First-principles data

## In3GaAl2As6 (space group P3m1, No. 156), neutral H in an interstitial position (H_{i}), 36-atom cell, from the pure elements
DFT-PBE results
remark: doubtful: it includes the strain energy of another functional's geometry
formation energy: 1.40 eV

## YInGa2N4 (space group I-4, No. 82), Hf substitutional on Y (Hf_{Y}), 1 in 4
SevenNet-l3i5+D3(BJ) (machine-learned potential) results
substitution energy: -0.22 eV

## FeCoPt2 (space group Pmmm), (110) surface, 6.5 Å film
DFT-PBEsol results
surface energy: 2.05 J/m2

## BaNiS2 (space group P4/nmm, No. 129), Al substitutional on Ni (Al_{Ni}), 25% Al
DFT-PBE results
density of states within about 0.4 eV of the Fermi level: 0.459 states/eV per atom
spin polarisation near the Fermi level: -23.40 %
net spin moment of the cell: 2.185 μB
largest spin moment on one atom: 0.707 μB

## HfNbC2(010) slab (space group Pmmn, No. 59), 9.1 Å film
DFT-r2SCAN results
density of states within about 0.2 eV of the Fermi level: 0.216 states/eV per atom

## TiFe3Co2(100) slab (space group Cmmm, No. 65), 6.0 Å film
PET-OMat-S (machine-learned potential) results
surface energy: 2.33 J/m2

## Ni2GeSi (space group Pmm2), (110) surface, 6.9 Å film
DFT-r2SCAN results
work function: 4.79 eV

## Fe2Co3Ni3 (space group P4mm, No. 99), Pt substitutional on Co (Pt_{Co}) (next to 4 Co, 4 Fe and 4 Ni), 8.33% Pt
DFT-PBEsol results
density of states within about 0.4 eV of the Fermi level: 0.907 states/eV per atom
spin polarisation near the Fermi level: -42.43 %
net spin moment of the cell: 46.09 μB
largest spin moment on one atom: 2.680 μB

## NiClI (space group R3m), sheet, 1 layer
PBE+D3(BJ) results
remark: doubtful
electron affinity: 4.69 eV

## W3Te2S4, two-dimensional (2D) nanosheet
Stillinger-Weber (force field) results
highest zone-centre vibration of the computed cell: 477.0 cm⁻¹

## LiNbO3-type MgTiO3 (space group R3c)
DFT-PBEsol results
hole mass (harmonic mean over directions): 1.811 m_e
shear modulus (Hill average): 84.87 GPa
Young's modulus (Hill average): 218.8 GPa
elastic constant C11: 321.2 GPa
elastic constant C12: 130.2 GPa
elastic constant C13: 99.70 GPa

## HfZrGe2O8 (space group I-4), neutral Ge vacancy (site 1 of 2), 24-atom cell, from the pure elements
PET-OMat-S (machine-learned potential) results
formation energy: 10.39 eV

## AgTeSe2 (space group I4/mmm)
DFT-PBE results
remark: doubtful: it includes the strain energy of another functional's geometry
energy of mixing from AgTe3 and AgSe3 in the Im-3m structure: -21.26 meV/atom

## orthorhombic ZnSiN2 (space group Pna21)
DFT-PBE results
lattice constant a: 5.283 Å
lattice constant b: 6.310 Å
lattice constant c: 5.072 Å
density: 4.772 g/cm³
mean distance to the nearest neighbour: 1.828 Å
mean distance from Zn to its 4 nearest neighbours: 2.067 Å
expt.: a = 5.246, b = 6.28, c = 5.022 Å (powder XRD, on the paper's own axes)

## LiAuS (space group Fddd, No. 70)
DFT-PBE results
lattice constant a: 9.011 Å
lattice constant b: 9.146 Å
lattice constant c: 11.30 Å
expt.: a = 8.925, b = 8.969, c = 11.206 Å (153 K, diffraction, on the paper's own axes)

## AlSnN2Br (space group I-4m2, No. 119)
DFT-PBEsol results
lowest optical phonon at the zone centre (negative if imaginary): 92.79 cm⁻¹

## PtNi2 (space group P2/m), (001) surface, 12.5 Å film
DFT-PBEsol results
mean distance to the nearest neighbour: 2.500 Å
distance between the film's outermost nuclei: 10.38 Å
shortest distance between two atoms: 2.474 Å

## Sn4Se5S3 (space group Cm), sheet, 2 layers
PBE+D3(BJ) results
remark: doubtful
electron affinity: 5.33 eV

## ordered In0.5Ga0.5Se, two-dimensional (2D) nanosheet
revPBE results
remark: doubtful: it includes the strain energy of another functional's geometry
energy of mixing from InSe and GaSe as such sheets: 8.920 meV/atom

## CuPt-ordered GaP0.5As0.5, neutral Ga vacancy defect (v_{Ga}) (next to 1 As and 3 P), 28-atom cell, from the pure elements
DFT-PBE results
remark: doubtful: it includes the strain energy of another functional's geometry
formation energy: 3.59 eV

## Ca3CdN2I2 (space group Cmm2, No. 35)
GLLB-SC results
computed band gap: 2.21 eV

## Ge (space group R-3m, No. 166), neutral F in an interstitial position (F_{i}), under +2% of biaxial strain in the (111) plane, 32-atom cell, from the pure elements
PET-MAD-S 1.6 (machine-learned potential) results
formation energy: -1.99 eV

## ordered InTe0.5Se0.25S0.25 (space group Pm, No. 6), two-dimensional (2D) nanosheet, 1 layer
DFT (LDA) results
cleavage energy: 0.20 J/m2

## GeSSe, neutral S vacancy in a sheet, 36-atom cell
HSE03 results
net spin moment of the cell: 0.000 μB
largest spin moment on one atom: 0.000 μB